compound; symmetry; case; functional; remark; result; lab value
Ga2AlN3; Immm, no. 71; +0.5% [001] uniaxial strain; PBEsol; -; volume per atom 9.1 A^3/atom; -
Fe2AlB2 MAB phase; -; -; r²SCAN; doubtful: it includes the strain energy of another functional's geometry; E_form -0.32 eV/atom; -
Zr3TiN4; Pmmm, no. 47; -; PBE; -; electronic density of states near the Fermi level (within about 0.2 eV) 0.381 states/eV per atom; -
GeSnO2; Pma2; -; rev-vdW-DF2; -; volume per atom 16.7 A^3/atom; -
ilmenite sodium antimonate; R-3, no. 148; +1.2% biaxial strain parallel to (0001); PET-OMAD-S (machine-learned potential); -; "E_strained − E_unstrained 3.171 meV atom⁻¹; ⟨σ_∥⟩ (tension positive) 3.162 GPa"; -
NaGaSi2O6; C2/c, no. 15; +1.5% [100] uniaxial strain; LDA; -; calculated minimum direct energy gap 4.048 eV; -
SnHf3O8; C2/m, no. 12; -; PBE; -; "calculated density 8.528 g/cm3; mean nearest-neighbor separation 2.092 angstrom; cell parameter a 9.710 angstrom; cell parameter along the b axis 6.460 angstrom; c 4.856 angstrom; β angle of the conventional unit cell 90.35 deg"; -
LaS (lanthanum monosulfide); Fm-3m, no. 225; at the lattice parameters of LaSe; PET-OMat-S (machine-learned potential); without LO-TO splitting; top zone-centre optical mode 200 cm^-1; -
half-Heusler NbRuSb; -; -; PBE; -; volume per atom 19.8 A^3/atom; -
PdAu4Cu3Sn4; C2/m, no. 12; -; PET-OMAD-S (machine-learned potential); -; volume per atom 17.9 A^3/atom; -
NiReS4; P2/m, no. 10; -; PET-OMat-S (machine-learned potential); "doubtful: it relaxed to a cell whose proportions differ from the given one's by over 8%; without LO-TO splitting"; top zone-centre optical mode 407 cm^-1; -
Cd3ZnSe4; P21, no. 4; +1% [001] uniaxial strain; r²SCAN; -; volume per atom 27.3 A^3/atom; -
CdHgZnS3; Imm2, no. 44; +6.75% shear, axes [001] and [100]; PBE; -; average electron effective mass 0.08 m0; -
MnCoNi4Al4; P4mm, no. 99; -; PBEsol; -; magnetization M 0.45 μ_B/atom; -
L12 TaRh3; -; -; r²SCAN; -; volume per atom 14.5 A^3/atom; volume = 14.38 Å³/atom (diffraction)
KLaHf2O6; P4/mmm, no. 123; 6 GPa; r²SCAN+D3(BJ)-ATM; without LO-TO splitting; top zone-centre optical mode 827 cm^-1; -
Sc2YN3; P-3m1; on the lattice of Sc2InN3; PBE; -; electronic density of states near the Fermi level (within about 0.4 eV) 0.039 states/eV per atom; -
Zn2Sn2P3As; C2, no. 5; -; PBEsol; -; calculated minimum direct energy gap 0.563 eV; -
Co2AgAl; Fm-3m, no. 225; -; PBEsol; -; "calculated density 8.406 g/cm3; mean nearest-neighbor separation 2.531 angstrom; cell parameter a 5.845 angstrom; ⟨d⟩ from the Ag site to its 8 NNs 2.531 angstrom"; -
CsBiF6 (cesium hexafluorobismuthate); R-3, no. 148; +5.4% shear, axes [1-100] and [0001]; PBE; -; "E_strained − E_unstrained 0.643 meV atom⁻¹; shear stress component 0.181 GPa"; -
Ni3Cu3Sn2; R-3m; -; PET-OMat-S (machine-learned potential); -; lowest optical phonon frequency at Γ (imaginary shown as negative) 45.46 cm^-1; -
ZrHfO4; P21/c, no. 14; -; r²SCAN; without LO-TO splitting; top zone-centre optical mode 790 cm^-1; -
RuCoNiSi6; Imm2, no. 44; -; PBE; -; "cell parameter a 3.823 angstrom; cell parameter along the b axis 5.575 angstrom; c 11.59 angstrom; calculated density 5.205 g/cm3; mean nearest-neighbor separation 2.339 angstrom"; -
InNbC2; P63mc, no. 186; -3% biaxial strain parallel to (0001); PBEsol; -; calculated VBM–CBM gap 0.46 eV; -